Computed values

r²SCAN gives TaNbW2C4 [P2/m] (-1% biaxial strain in the (100) plane) a longest distance from W to its first shell of neighbours of 2.192 Å and a strain normal to the (100) plane of 0.876 %. LDA predicts that trigonal PtReS3Se [No. 156] has a density of states within about 0.2 eV of the Fermi level of 0.883 states/eV per atom and a largest spin moment on one atom of 0.000 μB. GW (G₀W₀@PBE) gives KNbO3 [Pm-3m] a calculated band gap of 2.37 eV. LDA gives rhombohedral GeS [No. 160] a volume of 18.9 Å³ per atom. As measured, GeS (Pnma) has a volume of 20.48 Å³/atom (diffraction).